Experimentally, Si (Fd-3m) has a volume of 20.02 Å³/atom (298 K, diffraction).
Task: estimate the GFN1-xTB (tight binding) result for ST12 Si.
Answer: volume 20.2 A^3/atom

Task: estimate the MACE-MPA-0 (machine-learned potential) result for Al₄AsO₁₆P₃ (space group I4̄).
Answer: volume 16.6 A^3/atom

Q: What does GGA-PBEsol give for CoNiRuSi₈V (space group Cm)?
A: The volume is 13.8 A^3/atom.

Q: What does MACE-MPA-0 (machine-learned potential) give for L12 Ag₃Au (space group Pm3̄m)?
A: The volume is 18.0 A^3/atom.

Task: estimate the GGA-PBEsol result for CdHgPbS₅Sn₂ (space group I4mm).
Answer: volume 23.5 A^3/atom

Q: What does GFN1-xTB (tight binding) give for As₂Ga₅InP₃Sb (space group Pm)?
A: The volume is 24.2 A^3/atom.

Task: estimate the PET-OMAD-S (machine-learned potential) result for ordered LaRu₃Si₁.₅Ge₀.₅ (space group P6̄m2).
Answer: volume 16.6 A^3/atom

Q: What does rev-vdW-DF2 give for ZrMoSe2Te2 (space group Pm)?
A: The volume is 24.6 A^3/atom.

In the lab, AuSb2 (Pa-3) shows a volume of 24.60 Å³/atom (diffraction).
Q: What does MACE-MPA-0 (machine-learned potential) give for pyrite-type AuSb₂?
A: The volume is 26.0 A^3/atom.

Task: estimate the rVV10 result for ordered Mo₀.₅W₀.₅Te₂ (space group C2/m).
Answer: volume 26.6 A^3/atom

Task: estimate the GGA-PBE result for intermetallic NbW (space group Cmme).
Answer: volume 17.0 A^3/atom

In experiments on O2V (P42/mnm), the volume is 9.77 Å³/atom (diffraction).
Task: estimate the MACE-MPA-0 (machine-learned potential) result for rutile O₂V (space group P4₂/mnm) (remark: doubtful: it relaxed to a cell whose proportions differ from the given one's by over 8%).
Answer: volume 10.3 A^3/atom

Task: estimate the MACE-MPA-0+D3(BJ) (machine-learned potential) result for ordered SrHf₀.₅Zr₀.₅O₃ (space group I4/m).
Answer: volume 13.9 A^3/atom

Q: What does SevenNet-l3i5 (machine-learned potential) give for CuPt-ordered InP₀.₅As₀.₅?
A: The volume is 28.0 A^3/atom.

Q: What does MACE-MPA-0 (machine-learned potential) give for TaNb₂Sb (tantalum niobium antimonide) (space group Ama2)?
A: The volume is 18.7 A^3/atom.

In experiments on AlAs (F-43m), the volume is 22.67 Å³/atom (diffraction).
Task: estimate the GFN1-xTB (tight binding) result for B3 AlAs.
Answer: volume 21.7 A^3/atom

Task: estimate the MACE-MPA-0+D3(BJ) (machine-learned potential) result for Hf3SiO8 (space group P-43m).
Answer: volume 10.4 A^3/atom

In experiments on Hf3Ni2Si3 (Cmcm), the volume is 15.35 Å³/atom (diffraction).
Q: What does r²SCAN+rVV10 give for Hf3Ni2Si3 (space group Cmcm)?
A: The volume is 14.9 A^3/atom.

Measurements on YAlO3 (P63/mmc) find a volume of 12.34 Å³/atom (diffraction).
Task: estimate the GGA-PBE result for YAlO₃ (yttrium aluminum oxide) (space group R3̄c).
Answer: volume 10.4 A^3/atom

Q: What does SevenNet-0+D3(BJ) (machine-learned potential) give for ordered Sn₀.₇₅Ge₀.₂₅S₀.₂₅Se₁.₇₅ (space group Pm)?
A: The volume is 24.4 A^3/atom.

Q: What does MACE-MPA-0+D3(BJ) (machine-learned potential) give for 1T-HfSe₂ (space group P3̄m1)?
A: The volume is 23.9 A^3/atom.

Task: estimate the GGA-PBEsol result for HfCoNiSi₂ (hafnium cobalt nickel silicide) (space group I4̄m2).
Answer: volume 13.1 A^3/atom

Q: What does GGA-PBEsol give for TaWN2 (space group Cm)?
A: The volume is 12.2 A^3/atom.

Q: What does GGA-PBE give for ZrTaC2 (space group P4/mmm)?
A: The volume is 12.0 A^3/atom.